Computed values

hexagonal nickel(II) telluride
functional: RPBE
DOS within ~0.2 eV of EF: 0.669 states/eV per atom

hcp zinc in P63/mmc, at 4 GPa
functional: GGA-PBE
DOS within ~0.2 eV of EF: 0.190 states/eV per atom
average electron speed at the Fermi level: 14.72 10⁵ m/s

WMoC in R3m
functional: r²SCAN
DOS within ~0.2 eV of EF: 0.457 states/eV per atom
average electron speed at the Fermi level: 6.095 10⁵ m/s

C15 HfNi2 in Fd-3m
functional: DFT-LDA
DOS within ~0.2 eV of EF: 0.673 states/eV per atom
arithmetic mean of the Voigt and Reuss shear moduli: 96.47 GPa
VRH-averaged elastic modulus E: 251.8 GPa
C11: 326.8 GPa
C12: 159.6 GPa
C44: 106.1 GPa

TiHfCN in P4/mmm
functional: r²SCAN
DOS within ~0.2 eV of EF: 0.277 states/eV per atom
average electron speed at the Fermi level: 7.121 10⁵ m/s
arithmetic mean of the Voigt and Reuss shear moduli: 202.6 GPa
VRH-averaged elastic modulus E: 485.9 GPa
C11: 553.6 GPa
C12: 165.2 GPa

Cu in Fm-3m, at 3 GPa
functional: PW91
DOS within ~0.2 eV of EF: 0.299 states/eV per atom
average electron speed at the Fermi level: 11.03 10⁵ m/s
ħω_p (directional average): 9.026 eV
direction-averaged ρλ: 6.695 10⁻¹⁶ Ω m²
lab value: Cu (Fm-3m) at ambient pressure: plasma energy 9.3 eV (bulk)

Ti2AlN MAX phase, -3% biaxial strain in the (0001) plane
functional: BLYP
DOS within ~0.2 eV of EF: 0.473 states/eV per atom
strain energy per atom: 24.64 meV per atom
direction-averaged in-plane stress σip (positive for tension): -10.14 GPa

WVC2 in P-3m1
functional: PBEsol+SOC
DOS within ~0.2 eV of EF: 0.647 states/eV per atom
average electron speed at the Fermi level: 3.317 10⁵ m/s

rock-salt ScSe in Fm-3m, -0.75% uniaxial strain along [110]
functional: r²SCAN
DOS within ~0.2 eV of EF: 0.599 states/eV per atom
average electron speed at the Fermi level: 6.642 10⁵ m/s
ħω_p (directional average): 6.010 eV
direction-averaged ρλ: 9.589 10⁻¹⁶ Ω m²
strain energy per atom: 0.348 meV per atom
tension-positive uniaxial stress: -0.694 GPa

Ti2Cd in I4/mmm, +1.6% biaxial strain in the (001) plane, other dimensions held
functional: PW91
DOS within ~0.2 eV of EF: 0.667 states/eV per atom
average electron speed at the Fermi level: 2.687 10⁵ m/s

V3Sb in Pm-3n, on the lattice of Nb3Sb
functional: GGA-PBEsol
remark: doubtful
DOS within ~0.2 eV of EF: 0.830 states/eV per atom

boron phosphide in Fm-3m
functional: r²SCAN
DOS within ~0.2 eV of EF: 0.356 states/eV per atom
average electron speed at the Fermi level: 11.71 10⁵ m/s
energy difference ΔE with respect to the zincblende phase: 1227 meV per atom

VPd2 in Immm
functional: r²SCAN
DOS within ~0.2 eV of EF: 0.786 states/eV per atom
average electron speed at the Fermi level: 4.239 10⁵ m/s

β-lithium aluminide in Fd-3m
functional: GGA-PBEsol
DOS within ~0.2 eV of EF: 0.180 states/eV per atom
average electron speed at the Fermi level: 5.512 10⁵ m/s
ħω_p (directional average): 3.016 eV
direction-averaged ρλ: 31.23 10⁻¹⁶ Ω m²

TaMo2 in I4/mmm
functional: GGA-PBE
DOS within ~0.2 eV of EF: 0.438 states/eV per atom
average electron speed at the Fermi level: 7.686 10⁵ m/s

fcc lanthanum, +2% biaxial strain in the (001) plane
functional: r²SCAN
DOS within ~0.2 eV of EF: 1.837 states/eV per atom
average electron speed at the Fermi level: 4.217 10⁵ m/s
ħω_p (directional average): 5.321 eV
Drude plasma frequency for light polarized in the basal plane: 5.332 eV
c-axis Drude plasma frequency: 5.299 eV
direction-averaged ρλ: 8.144 10⁻¹⁶ Ω m²

BaAu2 in P6/mmm
functional: DFT-LDA
DOS within ~0.2 eV of EF: 0.335 states/eV per atom
average electron speed at the Fermi level: 6.090 10⁵ m/s

AlB2-type zirconium diboride in P6/mmm, -2.4% biaxial strain in the (11-20) plane, other dimensions held
functional: GGA-PBE
DOS within ~0.2 eV of EF: 0.100 states/eV per atom
strain energy per atom: 25.34 meV per atom
direction-averaged in-plane stress σip (positive for tension): -16.78 GPa

NiAl5 in P4/mmm
functional: vdW-DF-C09
DOS within ~0.2 eV of EF: 0.377 states/eV per atom

lead(II) telluride in P-6m2
functional: DFT-LDA
DOS within ~0.2 eV of EF: 0.322 states/eV per atom
average electron speed at the Fermi level: 5.088 10⁵ m/s

Pt2Al3 in P-3m1, at 5 GPa
functional: GGA-PBE
DOS within ~0.2 eV of EF: 0.177 states/eV per atom

rock-salt ZrN in Fm-3m, at 8 GPa
functional: r²SCAN
DOS within ~0.2 eV of EF: 0.313 states/eV per atom
average electron speed at the Fermi level: 10.74 10⁵ m/s
ħω_p (directional average): 9.111 eV
direction-averaged ρλ: 6.544 10⁻¹⁶ Ω m²
lab value: ZrN (Fm-3m): plasma energy 8.07 eV (at room temperature, by spectroscopic ellipsometry, on an epitaxial film)

TaCoNiAl in P4mm, on the lattice of TaRuNiAl
functional: r²SCAN
DOS within ~0.2 eV of EF: 0.451 states/eV per atom
average electron speed at the Fermi level: 4.491 10⁵ m/s
DOS spin polarization near EF: 17.34 %
largest local magnetic moment (spin contribution): 1.539 μ_B

Li2AgIn in F-43m
functional: GGA-PBEsol
DOS within ~0.2 eV of EF: 0.316 states/eV per atom
average electron speed at the Fermi level: 10.50 10⁵ m/s
arithmetic mean of the Voigt and Reuss shear moduli: 22.04 GPa
VRH-averaged elastic modulus E: 58.08 GPa
C11: 63.73 GPa
C12: 47.85 GPa

Ta2VN3 in P-6m2, on the lattice of Ta2NbN3
functional: DFT-LDA
DOS within ~0.2 eV of EF: 0.082 states/eV per atom

D022 TiAl3 in I4/mmm, -2% uniaxial strain along [110]
functional: PW91
DOS within ~0.2 eV of EF: 0.413 states/eV per atom
average electron speed at the Fermi level: 4.786 10⁵ m/s

LaAgPb2 in P4/nmm, on the lattice of LaAgSb2
functional: DFT-LDA
DOS within ~0.2 eV of EF: 0.553 states/eV per atom

potassium hexachlorotungstate(IV) in Fm-3m
functional: r²SCAN
DOS within ~0.2 eV of EF: 1.184 states/eV per atom

Cu2RhPt in I4/mmm, on the lattice of Ru2RhPt
functional: DFT-LDA
DOS within ~0.2 eV of EF: 1.480 states/eV per atom
average electron speed at the Fermi level: 2.667 10⁵ m/s

TaW3 in P4/mmm
functional: GGA-PBEsol
DOS within ~0.2 eV of EF: 0.366 states/eV per atom
average electron speed at the Fermi level: 7.723 10⁵ m/s
ħω_p (directional average): 7.286 eV
Drude plasma frequency for light polarized in the basal plane: 7.287 eV
c-axis Drude plasma frequency: 7.283 eV
direction-averaged ρλ: 8.939 10⁻¹⁶ Ω m²

CsCl-type RuTi
functional: GGA-PBEsol
DOS within ~0.2 eV of EF: 0.253 states/eV per atom
average electron speed at the Fermi level: 7.357 10⁵ m/s
ħω_p (directional average): 4.966 eV
direction-averaged ρλ: 14.53 10⁻¹⁶ Ω m²

Ti3Ni2 in P-3m1, on the lattice of Al3Ni2
functional: r²SCAN
DOS within ~0.2 eV of EF: 0.776 states/eV per atom
DOS spin polarization near EF: 37.90 %
largest local magnetic moment (spin contribution): 0.687 μ_B